monoclinic Mn3FeGe2F12 [C2], in the Mn3FeSn2F12 lattice by r2SCAN+rVV10 -> largest single-site spin moment (m_max) 4.333 Bohr magnetons
alpha-O, -3% biaxial strain parallel to (100) by r2SCAN0 -> largest single-site spin moment (m_max) 0.851 Bohr magnetons
trigonal BaTaCoO6 [P312], ↑↑↓ spin order by optB86b-vdW -> largest single-site spin moment (m_max) 1.202 Bohr magnetons, energy relative to the state initialized with parallel spins 57.12 meV per Co atom
monoclinic V2In3O9 [P2_1] by r2SCAN meta-GGA -> largest single-site spin moment (m_max) 0.990 Bohr magnetons
tetragonal CrCo7 [P4/mmm] by HLE17 (remark: doubtful) -> largest single-site spin moment (m_max) 3.272 Bohr magnetons
Ti2V2SSe7 [P3m1], on the lattice of Ti2Mo2SSe7 by HSE06+D3(BJ) -> largest single-site spin moment (m_max) 1.278 Bohr magnetons
monoclinic Na3CrH6 [C2/m] by HSEsol -> largest single-site spin moment (m_max) 2.975 Bohr magnetons
rhombohedral CoCrH6 [R-3] by r2SCAN meta-GGA -> largest single-site spin moment (m_max) 3.107 Bohr magnetons, median photon energy hν for optical transitions 2.911 eV
orthorhombic LaMnGe [Pmmn], ↑↓↑↓ spin order by AM05 -> largest single-site spin moment (m_max) 2.865 Bohr magnetons, ΔE vs. the calculation with initially parallel spins -103.8 meV per Mn atom [measured: LaMnGe (P4/nmm): ordered moment = 2.41 μB (for Mn, 280 K, neutron powder diffraction)]
hexagonal CsVCl3 [P6_3/mmc], +1.5% biaxial strain in (0001), no Poisson relaxation by M06-SX (remark: doubtful: the run may have ended in a false, metastable or unconverged electronic or spin state) -> largest single-site spin moment (m_max) 2.285 Bohr magnetons [measured: unstrained CsVCl3 (CsNiCl3 type, P63/mmc): ordered moment = 1.9 μB (single crystal, for V, extrapolated to 0 K)]
NdScOS2 [P4/nmm] by HSE06 hybrid DFT -> largest single-site spin moment (m_max) 2.820 Bohr magnetons
rhombohedral Mn2S3 [R-3c] by HSE06 hybrid DFT -> largest single-site spin moment (m_max) 3.445 Bohr magnetons
Ba2SrRuSe6 [I4/m] by HSE06 hybrid DFT -> largest single-site spin moment (m_max) 0.042 Bohr magnetons
cubic Cr4SnS8 [F-43m], ↑↑↓↓ spin order by r2SCAN-L -> largest single-site spin moment (m_max) 2.753 Bohr magnetons, total energy with respect to the solution started from parallel spins 9.550 meV per Cr atom
monoclinic C14H24N2NiO15P4 [C2/c] by DFT-LDA -> largest single-site spin moment (m_max) 1.530 Bohr magnetons
cubic RbFeCl3 [Pm-3m], uniaxial [001] strain of -1.5% by r2SCAN meta-GGA -> largest single-site spin moment (m_max) 3.517 Bohr magnetons [measured: unstrained RbFeCl3 (P63/mmc): ordered moment = 2 μB (for Fe, 1.6 K, neutron powder diffraction)]